According to PBEsol, SnPbGe4S2Te4 (space group Cm) (+1.5% biaxial strain in the (001) plane) has a volume per atom of 26 Å³ per atom.
According to MS-PBEl, L12 CrNi3 (+2% [001] uniaxial strain) has a volume per atom of 11 Å³ per atom.
According to PET-MAD-S 1.6 (machine-learned potential), ScAlN2 (space group P4/mmm) has a volume per atom of 10 Å³ per atom.
At the r2SCAN level, the copper indium tin oxide CuInSn2O6 (space group R3) shows a volume per atom of 12 Å³ per atom.
At the HSE06 level, VCu2 (space group Cmcm) shows a volume per atom of 12 Å³ per atom.
At the HSE06 level, the Ta-W-Mo compound TaW3Mo4 (space group Pmmm) shows a volume per atom of 16 Å³ per atom.
According to HSE06, Cu3AsTe2Se2 (space group C2) (+2% [001] uniaxial strain) has a volume per atom of 24 Å³ per atom.
At the PET-OMAD-S (machine-learned potential) level, GaIn2BAs4 (space group P3m1) shows a volume per atom of 23 Å³ per atom.
At the r2SCAN level, Lu2O3 (lutetium oxide) (space group Pbcn) shows a volume per atom of 13 Å³ per atom. In experiments on Lu2O3 (I213), the volume is 13.94 Å³/atom (diffraction).
According to revTPSS, LiAsN2 (space group I-42d) has a volume per atom of 11 Å³ per atom.
At the SCAN level, the scandium aluminum nitride Sc2AlN3 (space group P-3m1) (-1.5% (0001) biaxial strain) shows a volume per atom of 10 Å³ per atom.
According to optB88-vdW, LiMg2NTe (space group P4/mmm) has a volume per atom of 16 Å³ per atom.